B20 RuGe, [001] axis strained uniaxially by +0.75% / TASK / onset energy of strong light absorption (abs. coeff. 10/μm): 0.404 eV / reflectivity at 589 nm: 49.91 % / index of refraction n for 589 nm light: 4.905 / optical constant k at λ = 589 nm: 2.074 / index of refraction n for 193 nm light: 2.659 / optical constant k at λ = 193 nm: 2.553
Hf₃Zr₂MnGaSb₂ [#38], ferromagnetic (100) planes stacked antiferromagnetically / MS1 (remark: doubtful: it includes the strain energy of another functional's geometry) / energy relative to the FM-initialized state: 115.7 meV per Mn atom
Sr₂CuMn₃P₄ [#115] / r²SCAN / volume per atom: 19.0 Å^3/atom
Ba2ScBiO6 [Fm-3m] / LAK / E_f: -2.70 eV/atom
KYIn2Cl6 [R3] / r²SCAN-L / direction-averaged hole mass m_h (harmonic mean): 4.276 m_0
ZrSiS (zirconium silicon sulfide) [#129], -2% biaxial strain parallel to (110) / r²SCAN / volume per atom: 16.6 Å^3/atom; vs experiment: unstrained ZrSiS (P4/nmm): volume = 16.86 Å³/atom (diffraction)
C₄H₁₀N₄O₂ [#2], at 2 GPa / LDA (remark: doubtful: the cell may not be fully relaxed) / CBM effective mass: 2.07 m_0
Ba₃Ni₂O₆ [#139] / r²SCAN / volume per atom: 14.9 Å^3/atom